Simulation summary

Calculations on Be₆Al₄Si₈C₁₁N₄ (Cm) with r2SCAN+rVV10 yield a magnetization M of 0.00 μB per atom.
With DFT (PBEsol), we obtain for Mg₁₃Se₇S₆ (R3̄) a ρ of 3.58 g/cc and a signed distance to the hull of all other phases (positive above) of 11 meV per atom.
Calculations on Hg₃V₂O₆ (P2₁/c) with r2SCAN meta-GGA yield a magnetization M of 0.00 μB per atom.
Calculations on Nb3MoC3H (P4/mmm) with r2SCAN meta-GGA yield a formation enthalpy of -0.43 eV per atom.
Calculations on GeSb₄Te₆I₂ (C222₁) with HSE06 hybrid DFT yield a calculated smallest direct band-gap energy Eg,dir of 0.63 eV and a calculated SOC-corrected band gap of 0.50 eV.
With DFT (PBEsol), we obtain for ScW2C3 (P63/mmc) a ρ of 11.73 g/cc, a signed distance to the hull of all other phases (positive above) of 112 meV per atom and a density of states at the Fermi energy of 0.42 per eV per atom.
Calculations on the (100) surface of Pd3P4S2 (Pbca) with r2SCAN+rVV10 yield a surface energy of 0.25 J m-2.
With r2SCAN+rVV10, we obtain for KBeAlAsP (Imm2) an atomic volume of 20.7 A^3/atom.
With r2SCAN meta-GGA, we obtain for Sr₂LaO₃ (P3̄m1) a magnetization M of 0.00 μB per atom.
With Boltzmann equation in PET-MAD, on a structure that the potential relaxed and DFT didn't, we obtain for BeAl₄S₇ (C2) (temperature: 300) a proportion of lattice thermal conductivity due to interband phonon tunnelling at room temperature (Boltzmann transport, machine-learned interatomic potential) of 0.71 %, a 4ph share of the total scattering rate of heat-carrying phonons at room temperature (phonon BTE with an ML potential) of 5.4 %, a thermal-conductivity-weighted median phonon mean free path at room temperature from the BTE with a machine-learning interatomic potential of 135.4 nm, an a-axis lattice thermal conductivity at room temperature (BTE, machine-learned potential) of 18.20 W/(m·K), a MLIP-based phonon thermal conductivity in the b direction at room temperature from Boltzmann transport theory of 15.69 W/(m·K) and a c-axis phonon thermal conductivity κph at room temperature (Boltzmann transport equation, MLFF) of 18.43 W/(m·K).
When ZnAl2S4 (wurtzite, P63mc) is measured, the density is 2.65 g/cm³ (experimental density). Calculations on zinc thioaluminate (ZnAl₂S₄) (I4̄) with HSE06 hybrid DFT yield a calculated smallest direct band-gap energy Eg,dir of 4.36 eV, a ρ of 2.79 g/cc and a signed distance to the hull of all other phases (positive above) of 13 meV per atom.
In the lab, BiSe (Fm-3m) shows a volume of 26.87 Å³/atom (diffraction). Calculations on nevskite (bismuth monoselenide) (P3̄m1) with r2SCAN+rVV10 yield an atomic volume of 30.1 A^3/atom.
Calculations on hcp Hf (P63/mmc) with the Boltzmann equation for a metal (on r2SCAN's electron-phonon coupling, with PBEsol's spin-orbit correction) yield a r2SCAN electron mean free path at room temperature, including any spin-orbit correction of 5.0 nm, a resistivity due to phonon scattering at room temperature, calculated with the r2SCAN functional and any correction for spin-orbit interaction of 31.19 μΩ cm, a r2SCAN square-wire resistivity ρ (w = 8 nm, T = 300 K, any SOC correction included) of 45.7 μΩ cm, a Drude relaxation time at room temperature (r2SCAN, with any spin-orbit correction) of 9.3 fs, a maximum-to-minimum directional resistivity ratio of 1.07 and an electrical resistivity due to phonon scattering at room temperature along the least resistive direction of 29.80 μΩ cm.
With r2SCAN+rVV10, we obtain for ZnGaAl₂ (R3m) a ρ of 4.98 g/cc, a signed distance to the hull of all other phases (positive above) of 58 meV per atom, an energy of cohesion of 2.99 eV per atom and a density of states at the Fermi energy of 0.35 per eV per atom.
With r2SCAN+U+rVV10, we obtain for LiMg₂FeO₄ (Pmn2₁) a bulk modulus B of 104 GPa.
Calculations on LiMg₂Bi₂ (P3̄m1) with r2SCAN+rVV10, from the Fermi surface yield a ⟨ωp⟩ of 3.83 eV.